Within GGA-PBEsol, C₂Hf₂NTi [I4mm] is found to have an atomic volume of 11.3 Å³/atom.
Within GGA-PBE, MoTi [Pm3̄m] is found to have an atomic volume of 16.0 Å³/atom.
tellurium trioxide (TeO₃) [R3̄c] was studied in PET-MAD-S 1.6 (machine-learned potential), where its atomic volume equals 11.6 Å³/atom. When it is measured, the volume is 11.27 Å³/atom (diffraction).
Within GGA-PBE, Au₃H₆Li₂ [C2/m] is found to have an atomic volume of 12.5 Å³/atom.